{"formula": "Ba2ZrSnO6", "sg": "P4/mmm", "case": "P4/mmm order with 67% unlike pairs", "xc": "DFT-PBEsol", "volume per atom [Å³ per atom]": 14.4}
{"formula": "TaSiCSn", "sg": "Pmm2", "case": "at 20 GPa", "xc": "DFT-PBEsol", "volume per atom [Å³ per atom]": 14.7}
{"formula": "Ga3SbAs2", "sg": "P3m1", "xc": "DFT (LDA)", "volume per atom [Å³ per atom]": 24.1}
{"formula": "Hf2Ge", "sg": "I4/mcm", "case": "-1% biaxial strain in the (001) plane", "xc": "MACE-MPA-0 (machine-learned potential)", "volume per atom [Å³ per atom]": 19.1}
{"formula": "Au3In2Pb", "sg": "C2", "xc": "DFT-PBE", "volume per atom [Å³ per atom]": 23.9}
{"formula": "Ti2RhGa", "sg": "Pmmm", "xc": "DFT-PBEsol", "volume per atom [Å³ per atom]": 14.7}
{"formula": "AlGa2N3", "sg": "Imm2", "case": "+1.5% biaxial strain in the (001) plane", "xc": "DFT-PBEsol", "volume per atom [Å³ per atom]": 11.2}
{"formula": "Zr3Cu4Si2", "sg": "P-62m", "xc": "SevenNet-0 (machine-learned potential)", "volume per atom [Å³ per atom]": 15.7, "expt.": "volume 15.55 Å³/atom (diffraction)"}
{"formula": "Al4SbPAs2", "sg": "Pm", "xc": "DFT-r2SCAN", "volume per atom [Å³ per atom]": 23.8}
{"formula": "Sn2S3Se", "sg": "Ima2", "case": "+1% biaxial strain in the (001) plane", "xc": "SevenNet-0 (machine-learned potential)", "volume per atom [Å³ per atom]": 25.7}
{"formula": "Li2MnCoP2", "sg": "P-4m2", "case": "-0.5% biaxial strain in the (001) plane", "xc": "DFT-PBEsol", "volume per atom [Å³ per atom]": 13.1}
{"formula": "InSn", "sg": "Cmme", "case": "at 1 GPa", "xc": "rev-vdW-DF2", "volume per atom [Å³ per atom]": 27.9}
{"formula": "alpha-quartz SiO2", "sg": "P3221", "case": "at 3 GPa", "xc": "SevenNet-l3i5 (machine-learned potential)", "volume per atom [Å³ per atom]": 12.4, "expt.": "SiO2 (P3121) at ambient pressure: volume 12.62 Å³/atom (diffraction)"}
{"formula": "Sr2SnTiO6", "sg": "Fm-3m", "case": "+1.2% uniaxial strain along [110]", "xc": "rigid-ion Morse (force field)", "volume per atom [Å³ per atom]": 12.8}
{"formula": "In2GaAlP4", "sg": "I-4", "case": "+1% biaxial strain in the (100) plane", "xc": "GFN1-xTB (tight binding)", "volume per atom [Å³ per atom]": 24.0}
{"formula": "Ir2GeSi2", "sg": "I4/mmm", "xc": "DFT-PBEsol", "volume per atom [Å³ per atom]": 15.8}
{"formula": "wolframite-type ScTaO4", "xc": "DFT-r2SCAN", "volume per atom [Å³ per atom]": 11.7}
{"formula": "Ga6P3As2Sb", "sg": "Cm", "xc": "DFT-PBEsol", "volume per atom [Å³ per atom]": 22.2}
{"formula": "NbP", "sg": "Fm-3m", "xc": "PET-MAD-S 1.6 (machine-learned potential)", "volume per atom [Å³ per atom]": 16.3}
{"formula": "CdTiN2", "sg": "R-3m", "xc": "PET-OMat-S (machine-learned potential)", "volume per atom [Å³ per atom]": 11.6}
{"formula": "SnGe2Si3N8", "sg": "Pm", "case": "-1% uniaxial strain along [100]", "xc": "DFT-PBEsol", "volume per atom [Å³ per atom]": 12.0}
{"formula": "GeSi4C5", "sg": "I-4", "xc": "GFN1-xTB (tight binding)", "volume per atom [Å³ per atom]": 11.5}
{"formula": "Al4ZrC4", "sg": "P-3m1", "case": "at 12 GPa", "xc": "DFT-r2SCAN", "volume per atom [Å³ per atom]": 11.1}
{"formula": "In8TeSSe6", "sg": "Cm", "xc": "PET-MAD-S 1.6+D3(BJ) (machine-learned potential)", "volume per atom [Å³ per atom]": 29.6}
{"formula": "NbWAl", "sg": "P-6m2", "xc": "DFT-r2SCAN", "volume per atom [Å³ per atom]": 16.7}
{"formula": "SnPb2S3", "sg": "I4/mmm", "xc": "DFT (LDA)", "volume per atom [Å³ per atom]": 24.0}
{"formula": "trigonal LiNbO3", "case": "+1.6% biaxial strain in the (10-10) plane", "xc": "DFT-PBEsol", "volume per atom [Å³ per atom]": 10.7, "expt.": "unstrained LiNbO3 (R3c): volume 10.62 Å³/atom (diffraction)"}
{"formula": "RuCo3Si8", "sg": "R-3m", "case": "-1.2% uniaxial strain along [1-100]", "xc": "PET-OMat-S (machine-learned potential)", "volume per atom [Å³ per atom]": 13.4}
{"formula": "In2GaAl2Sb5", "sg": "Cm", "xc": "DFT-PBEsol", "volume per atom [Å³ per atom]": 31.2}
{"formula": "MgHgTe10", "sg": "C2/m", "xc": "PET-OMAD-S (machine-learned potential)", "volume per atom [Å³ per atom]": 31.2}
{"formula": "In2TeS", "sg": "Ima2", "case": "+1.2% biaxial strain in the (001) plane", "xc": "PET-MAD-S 1.6 (machine-learned potential)", "volume per atom [Å³ per atom]": 30.5}
{"formula": "CaF2-type NiSi2", "xc": "r2SCAN+rVV10", "volume per atom [Å³ per atom]": 12.9, "expt.": "volume 13.17 Å³/atom (diffraction)"}